At the DFT-r2SCAN level, Co15Mn2Y2 [P63/mmc] shows a formation energy of -0.09 eV/atom.

According to DFT-r2SCAN, OsK3O5 [P3121] has a formation energy of -1.57 eV/atom.

According to DFT-PBE, yttrium tritelluride [P21/m] has a formation energy of -0.81 eV/atom.

In the lab, Mg(NO3)2·2H2O (P21/c) shows a formation enthalpy of -336.8 kcal/mol for Mg(NO3)2(H2O)2 (298 K). At the r²SCAN+rVV10 level, Mg(NO3)2·2H2O [P21/c] shows a formation energy of -1.05 eV/atom.

At the DFT-PBE level, Al2EuCeO6 [P4/mmm] shows a formation energy of -3.11 eV/atom.

According to HSEsol, Mg2SiSe4 [Pnma] (no spin) has a formation energy of -1.07 eV/atom.

Experimentally, Gd2Ti2O7 (Fd-3m) has a formation enthalpy of -3823 kJ/mol (high-temperature oxide melt solution calorimetry). According to DFT-r2SCAN, Gd2Ti2O7 [Fd-3m] has a formation energy of -3.59 eV/atom.

According to r²SCAN+U, CrFe2F7 [C2/m] has a formation energy of -2.64 eV/atom.

At the r²SCAN+D4 level, H3PO2Cl [P1] shows a formation energy of -1.05 eV/atom.

According to DFT-r2SCAN, VYB4 [Pbam] has a formation energy of -0.77 eV/atom.

At the DFT-r2SCAN level, ZnHg2Pt3 [P4/mmm] (nonmagnetic calculation) shows a formation energy of -0.22 eV/atom.

At the DFT-r2SCAN level, Tl2Li [P63/mcm] (nonmagnetic calculation) shows a formation energy of -0.08 eV/atom.

According to DFT-r2SCAN, V3Co3S8 [R-3m] has a formation energy of -0.88 eV/atom.

According to r²SCAN+rVV10, TcKF5 [C2/c] has a formation energy of -2.70 eV/atom.

At the DFT-r2SCAN level, CuCs3Br2F3 [P2/m] shows a formation energy of -2.17 eV/atom.

At the DFT-PBE level, Ni3NbMg2Sb3 [P3m1] shows a formation energy of -0.38 eV/atom.

According to DFT-r2SCAN, HfThSr2O6 [P21/c] has a formation energy of -3.62 eV/atom.

According to DFT-r2SCAN, Li4BeFeN4 [I222] has a formation energy of -0.52 eV/atom.

At the DFT-r2SCAN level, ZnCdSr [P-6m2] shows a formation energy of -0.28 eV/atom.

According to r²SCAN+rVV10, Ni2YB2 [C2/c] has a formation energy of -0.60 eV/atom.

According to DFT-PBE, MnRhAs [P4/nmm] has a formation energy of -0.27 eV/atom.

At the DFT-r2SCAN level, Hg6Si3Te11 [P1] (nonmagnetic calculation) shows a formation energy of -0.11 eV/atom.

At the DFT-PBE level, OsLa2NaO6 [P21/c] shows a formation energy of -2.39 eV/atom.

At the r²SCAN+U level, FeCl2F [C2/c] shows a formation energy of -1.49 eV/atom.